Computed values

| crystal | symmetry | theory | bulk modulus [GPa] | lab value |
|---|---|---|---|---|
| tetragonal P2ScTi2Zr | #107 | r2SCAN | 140 | - |
| Ti4BN3 | R-3m | PBEsol | 268 | - |
| rhombohedral Al3CuNbW | #160 | PBEsol | 180 | - |
| tetragonal AlLaNY2 | #123 | PET-OMAD-S (machine-learned potential) | 77 | - |
| tetragonal PdW8 | #139 | r2SCAN | 296 | - |
| monoclinic HfSe4Sn2Te4Zr | #12 | rVV10 | 32 | - |
| rhombohedral C2Nb2Zr | #166 | PBEsol | 232 | - |
| rock-salt SbY | #225 | r2SCAN | 64 | bulk modulus 58 GPa (synchrotron powder X-ray diffraction under pressure) |
| Li2InGaSe4 | I-42m | SevenNet-l3i5 (machine-learned potential) | 33 | - |
| tetragonal ordered Zr0.5Ti0.5Al3 | #123 | MACE-MPA-0 (machine-learned potential) | 111 | - |
| TaNbCu3Al3 | P4mm | PET-OMAD-S (machine-learned potential) | 137 | - |
| rhombohedral BeCdS4Zn2 | #160 | PBEsol | 75 | - |
| cubic ordered Mg0.5Zn0.5Ag | #225 | PBEsol | 92 | - |
| hexagonal B6Mo2Sc | #191 | PET-OMat-S (machine-learned potential) | 246 | - |
| La2Rh6BC | Fm-3m | PBEsol | 194 | - |
| tetragonal Ru2Ta5V3W2 | #107 | PBEsol | 246 | - |